Calculated properties

intermetallic V$_6$AlSn (P-3)
functional: GGA-PBEsol
volume: 14.1 Å³/atom

barium selenide BaSe (P6$_3$/mmc)
functional: CHGNet 0.3.0 (machine-learned potential)
volume: 45.5 Å³/atom
expt.: BaSe (Fm-3m): volume 35.94 Å³/atom (diffraction)

Pb$_2$H$_6$Zn (P2$_1$/c)
functional: optB88-vdW
volume: 16.3 Å³/atom

scandium titanium bismuth antimonide Sc$_2$Ti$_2$BiSb (Cmcm)
functional: r²SCAN
volume: 21.5 Å³/atom

palladium tin selenide PdSnSe$_3$ (C2/m)
functional: rev-vdW-DF2
volume: 26.4 Å³/atom

Ga$_4$TeS$_3$ (P1)
functional: SevenNet-0+D3(BJ) (machine-learned potential)
volume: 23.6 Å³/atom

intermetallic La$_9$Ir$_2$Sn$_3$ (P-3m1)
functional: GGA-PBEsol
volume: 31.5 Å³/atom

Zr2InC MAX phase (P63/mmc)
functional: GGA-PBEsol
volume: 17.9 Å³/atom

intermetallic TaAu$_5$ (P4/mmm), +0.75% uniaxial strain along [100]
functional: GGA-PBEsol
volume: 17.3 Å³/atom

intermetallic ZrCoZn$_5$ (P4/mmm)
functional: r²SCAN
volume: 15.6 Å³/atom

C6N4 (P21/c), at 2 GPa
functional: HSE06+D3
volume: 13.7 Å³/atom

Cd8 Mg2 S1 Se1 Te8 (P1), pressure: 3 GPa
functional: r²SCAN
volume: 31.1 Å³/atom

intermetallic Ca$_3$Y (Cmmm)
functional: PET-MAD-S 1.6 (machine-learned potential)
volume: 39.7 Å³/atom

DyHO2 (P21/m)
functional: GGA-PBEsol
volume: 10.8 Å³/atom

intermetallic Ta$_2$Co (I4/mcm), +1.5% uniaxial strain along [110]
functional: GGA-PBEsol
volume: 15.1 Å³/atom
expt.: unstrained Ta2Co (I4/mcm): volume 15.49 Å³/atom (diffraction)

FeCoAl2 (P4/mmm), P4/mmm order with 67% unlike pairs
functional: GGA-PBEsol
volume: 11.4 Å³/atom

GaInSSe (R3m), +0.8% biaxial strain in the (0001) plane
functional: rVV10
volume: 26.6 Å³/atom

La2Ir4GePb3 (P-4m2)
functional: GGA-PBEsol
volume: 21.8 Å³/atom

Ni$_3$GeS$_2$ (P6$_3$/mmc)
functional: r2SCAN+D3(BJ)
volume: 14.8 Å³/atom

intermetallic Au$_2$Mn (I4/mmm)
functional: r²SCAN
volume: 16.7 Å³/atom

Sc2CoVO6 (R3)
functional: GGA-PBEsol
remark: doubtful
volume: 10.4 Å³/atom

Sr2BaPBi (P4/mmm)
functional: r2SCAN+rVV10
volume: 40.2 Å³/atom

TaS2 (R3m), at 6 GPa
functional: optB88-vdW
volume: 18.0 Å³/atom
expt.: TaS2 (Fmm2) at ambient pressure: volume 35.06 Å³/atom (diffraction)

tantalum niobium sulfide TaNbS$_4$ (Cm)
functional: rev-vdW-DF2
volume: 19.2 Å³/atom

Hf4GaO8 (F-43m), -1% biaxial strain in the (001) plane
functional: CHGNet 0.3.0 (machine-learned potential)
volume: 15.3 Å³/atom

calcium bismuth indium sulfide Ca$_2$BiInS$_5$ (Cmc2$_1$), at 2 GPa
functional: GGA-PBEsol
volume: 21.9 Å³/atom

Al$_4$Ga$_3$P$_6$As (R3m), +1.2% biaxial strain in the (0001) plane
functional: HSE
volume: 21.1 Å³/atom

VClBr$_3$ (Pmn2$_1$), at 0.5 GPa
functional: r2SCAN+D3(BJ)
volume: 30.5 Å³/atom

Ti2PdNi3Al2 (P3m1)
functional: PET-OMAD-S (machine-learned potential)
volume: 13.6 Å³/atom

H2AlCl5 (P1)
functional: HSE06+D3
volume: 25.6 Å³/atom

hafnium gold mercury carbide Hf$_4$AuHgC$_2$ (P-6m2)
functional: r²SCAN
volume: 16.7 Å³/atom

intermetallic Rh$_2$Ga$_2$Sn (P-3m1)
functional: r2SCAN+SOC
volume: 16.9 Å³/atom